Computed values

Calculations on Ti4W5 [I4/mmm] with r²SCAN yield a volume of 16.1 Å³ per atom. Calculations on monoclinic Y₃PS₂ [C2/c] with r²SCAN yield a volume of 21.7 Å³ per atom. With PET-MAD-S 1.6 (machine-learned potential), we obtain for orthorhombic Ti₂Pd₃NiGe₃ [Amm2] a volume of 15.1 Å³ per atom. Calculations on Co3PtNi2 [P3m1] with SevenNet-l3i5 (machine-learned potential) yield a volume of 11.9 Å³ per atom. Calculations on orthorhombic Au₂Ag₆Bi [Immm] with r²SCAN yield a volume of 18.8 Å³ per atom. With rigid-ion Morse (force field), we obtain for NiAs-type BaO [P6₃/mmc] a volume of 20.9 Å³ per atom. With HSE06+D3(BJ), we obtain for monoclinic C₆Br₆ [P2₁/c] a volume of 21.6 Å³ per atom. With r²SCAN, we obtain for tetragonal NaBaCdP [P4/nmm] a volume of 29.2 Å³ per atom. With PET-OMat-S (machine-learned potential), we obtain for tetragonal Mn₂IrCo₂PdGa₂ [P4̄m2] a volume of 13.2 Å³ per atom. With MACE-MPA-0 (machine-learned potential), we obtain for CaHfSiO5 [C2/c] a volume of 13.1 Å³ per atom. Calculations on orthorhombic Ti₂Co₃NiAl₁₀ [Amm2] (uniaxial strain ∥ [010]: -1.6%) with HSE yield a volume of 13.3 Å³ per atom. Calculations on orthorhombic Ca₃Mg [Cmcm] with MACE-MPA-0 (machine-learned potential) yield a volume of 37.6 Å³ per atom. With GGA-PBEsol, we obtain for hexagonal LuNi₃Si₂ [P6/mmm] a volume of 13.3 Å³ per atom. Measurements on C18H10Br2N2O4 (P21/c) find a volume of 11.87 Å³/atom (293 K, diffraction). Calculations on monoclinic C₁₈H₁₀Br₂N₂O₄ [P2₁/c] with DFT-LDA yield a volume of 10.4 Å³ per atom. Calculations on monoclinic Ru₃Ni₂Al₅ [P2/m] ((001) biaxial strain, ε = -0.75%) with r²SCAN yield a volume of 12.6 Å³ per atom. With SevenNet-0 (machine-learned potential), we obtain for cubic CsZnH₃ [Pm3̄m] a volume of 13.8 Å³ per atom.